First-principles data

When Hf₄TaC₅ (space group R3̄m, no. 166) is calculated with GGA-PBEsol, the formation energy from the elements is -0.98 eV atom⁻¹.
When In₂AlN₂As (space group Imm2, no. 44) is calculated with PET-MAD-S 1.6 (machine-learned potential), the Debye temperature from elastic constants is 362.2 K.
When Mn2GeO4 (space group P212121) is calculated with PBE+U, the max. atomic spin moment ms is 4.630 μ_B.
We ran rev-vdW-DF2 on TiC (space group Fm3̄m, no. 225) (cell parameters taken from VC) and found that its computed bandgap is 0.00 eV.
In experiments on unstrained Y (P63/mmc), the volume is 33.79 Å³/atom (diffraction). We ran DFT-LDA on α-Y (+0.75% uniaxial deformation along [112̄0]) and found that its volume is 30.2 Å3/atom.
When Hf7ZrC8 (space group C2/m) (at 5 GPa) is calculated with GGA-PBE, the volume is 12.4 Å3/atom.
We ran DFT-LDA on GaAlO₃ (space group Pm3̄m, no. 221) (cell parameters taken from ScAlO₃) and found that its density of states within about 0.2 eV of the Fermi energy is 0.384 states/eV per atom.
We ran GGA-PBE on CrNbN₂ (space group P4/mmm, no. 123) (+0.8% uniaxial deformation along [001]) and found that its net spin moment is 0.56 Bohr magnetons per atom.
When BaZrTe₆ (space group Amm2, no. 38) (ε_biax = +0.75% in the (001) plane) is calculated with PBE+D3(BJ) (remark: doubtful), the density of states within about 0.2 eV of the Fermi energy is 0.377 states/eV per atom.
When ordered MoS₀.₅Te₁.₅ (space group Imm2, no. 44) (ε_biax = -0.5% in the (010) plane) is calculated with rev-vdW-DF2, the volume is 23.5 Å3/atom.
When Nb₄C₃Ge (space group P6₃/mmc, no. 194) is calculated with PET-OMat-S (machine-learned potential), the formation energy from the elements is -0.56 eV atom⁻¹.
When ordered Hf₀.₅Ti₀.₅O₂ (space group Pmmm, no. 47) (+0.75% uniaxial deformation along [010]) is calculated with rSCAN, the volume is 11.5 Å3/atom.
We ran GW (G0W0 from PBE) on ScBiO₂Te (space group I4mm, no. 107) (ε_biax = -1% in the (110) plane) and found that its computed bandgap is 1.52 eV.
When In₄GaSb₃N₂ (space group Imm2, no. 44) is calculated with GGA-PBEsol, the calculated density is 6.408 g/cc, the average nearest-neighbour interatomic distance is 2.298 angstrom, the unit-cell edge length a is 4.030 angstrom, the unit cell dimension b is 20.29 angstrom, the cell parameter along the c axis is 5.847 angstrom and the average of the 4 shortest interatomic distances from the N site is 2.170 angstrom.
As measured, VS (P63/mmc) has a volume of 14.21 Å³/atom (diffraction). We ran GGA-PBEsol on NiAs-type VS and found that its volume is 12.8 Å3/atom.
When MgNiF₄ (space group Cmmm, no. 65) is calculated with GGA-PBE, the max. atomic spin moment ms is 1.706 μ_B.
In the lab, unstrained PbTiO3 (P4mm) shows an electronic permittivity of 7 (300 K). In the lab, unstrained PbTiO3 (tetragonal, P4mm) shows a refractive index of 2.75 (at 589 nm). We ran GGA-PBEsol on tetragonal PbTiO₃ (+0.8% uniaxial deformation along [110]) and found that its lowest zone-center optical phonon frequency (negative if imaginary) is 81.88 1/cm, its average ε∞ is 7.287 and its n_avg (long-wavelength limit, mean over directions) is 2.700.
When ordered In₀.₅Ga₀.₅S (space group P6̄m2, no. 187) (-3% uniaxial deformation along [0001]) is calculated with PBE+D3, the volume is 24.0 Å3/atom.
We ran PET-OMAD-S (machine-learned potential) on TaVN2 (space group P-6m2) and found that its formation energy from the elements is -1.33 eV atom⁻¹.
We ran r2SCAN meta-GGA on an atomically thin sheet of Hf₂ZrS₂Se₄ (remark: doubtful) and found that its electron effective mass is 0.44 m0.
We ran r2SCAN+rVV10 on TiNbCo₆ (space group P4/mmm, no. 123) and found that its computed bandgap is 0.00 eV.
We ran GGA-PBEsol on FeCo₂NiB₂ (space group Cm, no. 8) (sheared by +1.2% between the [010] and [100] axes) and found that its average nearest-neighbour interatomic distance is 2.097 angstrom, its shortest B–X distance (X in the first shell) is 2.085 angstrom and its maximum distance from B to its first-shell neighbors is 2.138 angstrom.
We ran GGA-PBEsol on an atomically thin sheet of WZrS₄ and found that its computed bandgap is 0.00 eV.
When K₅NBr₂ (space group P4/mmm, no. 123) (under 1 GPa) is calculated with GGA-PBE, the unit-cell edge length a is 4.730 angstrom, the cell parameter along the c axis is 11.53 angstrom, the calculated density is 2.378 g/cc, the average nearest-neighbour interatomic distance is 3.091 angstrom, the shortest K–X distance (X in the first shell) is 2.851 angstrom and the maximum distance from K to its first-shell neighbors is 3.811 angstrom.
We ran PET-OMat-S (machine-learned potential) on InAlSb2 (space group P-4m2) (+1% biaxial strain in the (001) plane) and found that its volume is 33.5 Å3/atom.
When LaPtGe (space group I41md) is calculated with GGA-PBEsol, the density of states within about 0.2 eV of the Fermi energy is 0.635 states/eV per atom.
When VWCN (space group R3m, no. 160) (-1% uniaxial deformation along [0001]) is calculated with r2SCAN meta-GGA, the ⟨ε⊥⟩ is 0.246 %.
When Hf6TaC7 (space group R-3m) is calculated with SevenNet-0 (machine-learned potential) (remark: without LO-TO splitting), the highest Γ-point phonon frequency is 667 1/cm.
Measurements on TaCo3 (Pm-3m) at ambient pressure find a volume of 12.36 Å³/atom (diffraction). When gamma′-TaCo₃ (under 1.5 GPa) is calculated with PET-MAD-S 1.6 (machine-learned potential), the volume is 11.6 Å3/atom.
We ran r2SCAN meta-GGA on Zr₂CIn MAX phase (space group P6₃/mmc, no. 194) and found that its computed bandgap is 0.00 eV.
When InGaAlAs₃ (space group P3m1, no. 156) is calculated with LAK, the formation energy from the elements is -0.48 eV atom⁻¹.
When ZrWTi₂Si₄ (space group Pmm2, no. 25) is calculated with PW91, the density of states within about 0.2 eV of the Fermi energy is 0.570 states/eV per atom.